Simulation summary

Rb₅LiSOTe (P4mm, tetragonal)
functional: DFT (r2SCAN)
atomic volume: 39.2 A^3/atom

ZnMoO₄ (P2₁/c, monoclinic), ε_biax = -1.5% in the (001) plane, all other strains zero
functional: hybrid DFT (HSE06)
calculated minimum direct band gap: 5.796 eV
experimental value: unstrained ZnMoO4 (wolframite, P2/c): band gap = 3.22 eV

CsTlIn₂I₄ (P2/m, monoclinic)
functional: DFT-LDA
remark: doubtful: it includes the strain energy of another functional's geometry
enthalpy of formation: -0.91 eV per atom

BeMg3STe3 (R3m)
functional: mBJ
electron effective mass m*: 0.33 m0

AgGa₂Ge (P4/mmm, tetragonal)
functional: PET-OMAD-S (machine-learned potential)
elastic constant C44: 5.49 GPa
νH: 0.468
polycrystalline P-wave velocity: 3.154 km/s
transverse wave speed cT in a polycrystalline solid: 0.774 km/s
ΘD (elastic): 101.3 K

Cu₂CdSiTe₃Se (Cm, monoclinic)
functional: AK13
harmonic average of the effective mass of holes over crystal directions: 0.325 m0

AuAlS₂ (R-3m, rhombohedral)
functional: PET-OMAD-S (machine-learned potential)
GH: 25.98 GPa
modulus of elasticity (Hill average): 70.70 GPa
elastic constant C11: 107.2 GPa
elastic constant C12: 40.93 GPa
elastic constant C13: 56.62 GPa
elastic constant C33: 341.5 GPa

CSe₂ (Pa-3, cubic)
functional: HSE06+D3
atomic volume: 34.5 A^3/atom

In₃Ga₃As₂Bi₄ (Pmm2, orthorhombic)
functional: DFT-LDA
calculated VBM–CBM gap: 0.00 eV

TiCu2Al (Fm-3m), -3% uniaxial strain along [110]
functional: EAM (force field)
strain energy per atom: -5.673 meV/atom
uniaxial tensile stress (negative in compression): 2.030 GPa

VWPd2 (Cmmm)
functional: DFT (PBEsol)
νH: 0.303
polycrystalline P-wave velocity: 5.577 km/s
transverse wave speed cT in a polycrystalline solid: 2.963 km/s
ΘD (elastic): 406.3 K

CeIrSi₃ (I4mm, tetragonal)
functional: SevenNet-0 (machine-learned potential)
lowest zone-center optical phonon frequency (negative if imaginary): 71.41 cm-1

SnPb5S6 (P-31m)
functional: DFT (r2SCAN)
remark: without LO-TO splitting
top zone-centre optical mode: 241 cm-1

Na₂Pt₂P₂S₇O (Cm, monoclinic)
functional: DFT (r2SCAN)
low-frequency dielectric constant: 8.9

C4O6 (P21/c), at 4 GPa
functional: rVV10
lowest zone-center optical phonon frequency (negative if imaginary): -107.3 cm-1

Al₂Se₂Te (I4₁md, tetragonal), -1.5% uniaxial deformation along [100]
functional: rSCAN
strain energy per atom: 1.369 meV/atom
uniaxial tensile stress (negative in compression): -0.900 GPa

HgCu₄ (I4/m, tetragonal), uniaxially strained by +2% along [110], zero transverse strain
functional: DFT (r2SCAN)
mean nearest-neighbor separation: 2.577 Å
distance from copper to the closest atom in its first coordination shell: 2.548 Å
longest Cu bond length in the first coordination shell: 2.844 Å

In2SiGeO6 (P31m)
functional: HLE16
average ε∞: 3.297
direction-averaged n(0): 1.816
birefringence (ne − no): 0.062

YCuSi (P-6m2, hexagonal)
functional: AM05
DOS near EF (about ±0.2 eV): 0.540 states/eV per atom
⟨vF⟩: 5.146 10⁵ m/s

chalcopyrite MgSiAs₂
functional: DFT (PBEsol)
GH: 27.00 GPa
modulus of elasticity (Hill average): 70.82 GPa
elastic constant C11: 99.44 GPa
elastic constant C12: 45.91 GPa
elastic constant C13: 53.21 GPa
elastic constant C33: 68.04 GPa

LaTaSi (P4/nmm, tetragonal), with the lattice vectors of LaZrSi
functional: rev-vdW-DF2
DOS near EF (about ±0.2 eV): 0.951 states/eV per atom

HgAl₂Se₂ (R-3m, rhombohedral)
functional: DFT (PBEsol)
remark: doubtful: it relaxed to a cell whose proportions differ from the given one's by over 8%
lowest zone-center optical phonon frequency (negative if imaginary): 13.35 cm-1
average ε∞: 7.477
direction-averaged n(0): 2.734

CaLa₂Ir (R3m, rhombohedral)
functional: DFT (PBEsol)
DOS near EF (about ±0.2 eV): 1.058 states/eV per atom
⟨vF⟩: 2.934 10⁵ m/s
GH: 11.59 GPa
modulus of elasticity (Hill average): 30.26 GPa
elastic constant C11: 52.25 GPa
elastic constant C12: 25.23 GPa

InNiSn (F-43m, cubic)
functional: PET-OMat-S (machine-learned potential)
lowest zone-center optical phonon frequency (negative if imaginary): 133.2 cm-1

cubic BaFeO₃
functional: LDA (VWN)
magnetic moment: 0.71 μ_B/atom
experimental value: saturation moment per atom = 0.7 μB (cubic perovskite, powder, in a saturating field, magnetisation)

ZrNbCN (P4/mmm)
functional: RPA@r²SCAN
enthalpy of formation: -1.20 eV per atom

Cd2SnSiN4 (I-4)
functional: DFT (PBEsol)
lowest zone-center optical phonon frequency (negative if imaginary): 110.5 cm-1

Ti₂Fe (Cmcm, orthorhombic)
functional: HSE12s
calculated VBM–CBM gap: 0.00 eV

Zn₂Hg₄STe₅ (P3m1, trigonal)
functional: DFT (PBEsol)
elastic constant C44: 14.27 GPa
νH: 0.341
polycrystalline P-wave velocity: 3.057 km/s
transverse wave speed cT in a polycrystalline solid: 1.501 km/s
ΘD (elastic): 160.4 K

ZnCd₄SSe₄ (Imm2, orthorhombic), sheared by +3% between the [100] and [010] axes
functional: DFT (r2SCAN)
lowest zone-center optical phonon frequency (negative if imaginary): 34.18 cm-1

MgCu₂SnSe₃Te (Cm, monoclinic)
functional: DFT (PBEsol)
remark: without LO-TO splitting
top zone-centre optical mode: 287 cm-1

Sr₂AsI (R-3m, rhombohedral), +3% uniaxial deformation along [1-100]
functional: hybrid DFT (HSE06)
atomic volume: 36.9 A^3/atom